Simulation summary

We ran Boltzmann equation in r²SCAN+D4 on hafnium triselenide (space group P2$_{1}$/m) (temperature: 300) and found that its κ$_{l}$,avg (300 K, phonon BTE, r2SCAN) is 4.44 W/m·K. When MoPN (space group Pmn21) is calculated with DFT-r2SCAN, the volume per atom is 12 Å^3/atom. When sodium calcium orthosilicate (space group I-4) is calculated with DFT-HSE06, the computed direct gap E$_{g}$^dir is 5.39 eV. We ran anisotropic Eliashberg theory in r²SCAN on MoSi2-type Zr2Pd (space group I4/mmm) and found that its Tc within anisotropic Migdal-Eliashberg theory at the r2SCAN level is 0.5 K. When cerium thorium oxide (CeThO$_{4}$) (space group R-3m) is calculated with DFT-r2SCAN, the computed electronic band gap is 2.2 eV. We ran r²SCAN+rVV10 on wurtzite magnesium monosulfide and found that its volume per atom is 22 Å^3/atom. When MgS (Fm-3m) is measured, the volume is 17.61 Å³/atom (diffraction). When beta-silver gallate is calculated with DFT-r2SCAN, the ρ$_{calc}$ is 6.39 g/cm³, the signed distance to the hull of all other phases (positive above) is 89 meV atom⁻¹ and the E$_{coh}$ per atom is 4.18 eV atom⁻¹. When yttrium cadmium bromide (Y$_{4}$CdBr$_{12}$) (space group C2/m) is calculated with r²SCAN+rVV10, the volume per atom is 36 Å^3/atom. We ran a switching path (energies and Berry phases in r²SCAN) on potassium metastannate (space group Cmc2$_{1}$) and found that its intrinsic coercive field is 5.7 MV/cm. We ran DFT-r2SCAN on scandium titanium tantalum oxide (ScTiTaO$_{6}$) (space group P4$_{2}$nm) and found that its ρ$_{calc}$ is 6.02 g/cm³ and its E$_{coh}$ per atom is 7.15 eV atom⁻¹. When rubidium lutetium mercury selenide (RbLuHgSe$_{3}$) (space group Cmcm) is calculated with r²SCAN+rVV10, the volume per atom is 29 Å^3/atom. When LaOBr$_{2}$ (space group C2/m) is calculated with r²SCAN+rVV10 with independent particles and HSE06's gap, at long wavelengths, the Δn(ω→0) in the IPA is 0.564 and the independent-particle refractive index in the long-wavelength limit is 2.13. We ran DFT-r2SCAN on zirconium(IV) oxide (space group Pca2$_{1}$) and found that its net magnetization is 0.0 Bohr magnetons per atom. When half-Heusler TiNiSn (space group F-43m) is calculated with DFT-r2SCAN, the net magnetization is 0.0 Bohr magnetons per atom. We ran r²SCAN+rVV10 on potassium molybdenum technetium telluride (KMo$_{2}$TcTe$_{3}$) (space group Pm) and found that its computed electronic band gap is 0.0 eV. We ran DFT-r2SCAN on KBaAu2Sb2 (space group P-3m1) and found that its 300 K resistivity of 8-nm-wide square nanowires calculated with the r²SCAN functional is 29.6 μΩ-cm. When magnesium cadmium selenide (MgCd$_{3}$Se$_{4}$) (space group P-43m) (start: HSE06) is calculated with GW (G0W0@HSE06), the computed electronic band gap is 2.5 eV. We ran DFT-HSE06 on cesium lithium thorium telluride (CsLiThTe$_{3}$) (space group Cmcm) and found that its computed direct gap E$_{g}$^dir is 2.41 eV. When Na2ZnGeS4 (space group Pc, No. 7) is calculated with DFT-r2SCAN, the static dielectric constant ε$_{0}$ is 8. We ran r²SCAN+U on MgAlCrO$_{4}$ spinel (space group Imma) and found that its electron DOS mass is 1.88 m_0, its closest approach in energy of the next band to the lowest conduction band in the vicinity of the CBM is 0.00 eV, its smallest principal value of the conduction-band effective mass tensor is 1.15 m_0, its electron effective mass in the heaviest direction is 2.09 m_0, its energy separation to the next conduction band at the CBM is 0.14 eV and its valence-band DOS effective mass is 7.26 m_0. We ran DFT-r2SCAN on TlBi3O4I2 (space group Amm2) and found that its volume per atom is 23 Å^3/atom. We ran DFT-PBE on LaMgRhIn4 (space group P4/mmm) and found that its net magnetization is 0.0 Bohr magnetons per atom. When cesium rubidium calcium fluoride (CsRbCa$_{2}$F$_{6}$) (space group Fm-3m) is calculated with r²SCAN+rVV10, the net magnetization is 0.0 Bohr magnetons per atom. When KIBr$_{2}$ (space group P4/mmm) is calculated with DFT-HSE06, the computed electronic band gap is 1.7 eV. We ran DFT-r2SCAN on LiTaO2 (space group P63/mmc) (temperature: 300) and found that its phonon thermal conductivity κ$_{ph}$ in the direction where it is highest, from the Boltzmann equation with r2SCAN at 300 K is 17.19 W/m·K, its 300 K lattice thermal conductivity (LTC) in the lowest-κ direction from r2SCAN Boltzmann transport calculations is 4.56 W/m·K, its ratio of largest to smallest principal lattice thermal conductivity at 300 K from the phonon Boltzmann equation at the r²SCAN level is 3.77, its average LTC at 300 K excluding isotope scattering, from r2SCAN Boltzmann transport calculations is 13.09 W/m·K, its ⟨Γ/ω⟩ (phonon BTE, r2SCAN, 300 K) is 3.0 % and its proportion of κ$_{L}$ due to wave-like phonon tunnelling at 300 K (Boltzmann equation, r2SCAN) is 2 %. When monoclinic sodium azide is calculated with DFT-r2SCAN, the volume per atom is 14 Å^3/atom. When LiNbO3-type lithium metatantalate is calculated with r²SCAN with spin-orbit coupling, the VBM spin splitting (r2SCAN) is 2 meV, the r²SCAN spin-splitting energy ΔE at the CBM is 16 meV, the r²SCAN conduction-band-edge Rashba constant is 0.30 eV Å and the valley splitting energy at the top of the valence band with the r2SCAN meta-GGA is 2 meV. We ran HSE06+D3 on K2PdBr4 (space group P4/mmm) and found that its ΔH$_{f}$ is -1.3 eV atom⁻¹. In experiments on it, the formation enthalpy is -1.346 eV/atom. When Ca$_{3}$SbAs (space group R-3) is calculated with DFT-r2SCAN, the electronic part of the relative permittivity at the r²SCAN level is 7.00. We ran r²SCAN+rVV10 on calcium palladium hydride (Ca$_{2}$PdH$_{5}$) (space group Cmmm) and found that its ρ$_{calc}$ is 3.67 g/cm³, its signed distance to the hull of all other phases (positive above) is 19 meV atom⁻¹, its E$_{coh}$ per atom is 3.18 eV atom⁻¹ and its total density of states (TDOS) at E$_{F}$ is 0.08 per eV per atom. When ZnBeGeO4 (space group Pnma) is calculated with DFT-r2SCAN, the volume per atom is 9 Å^3/atom. We ran PBEsol, for the best-conducting or the mean polarisation on BaCd2Pb2 (space group I4/mmm) (wavelength: 532, thickness: 10) and found that its E$_{pl}$ of the lowest plasmon mode (best-conducting or average polarization) is 9.15 eV.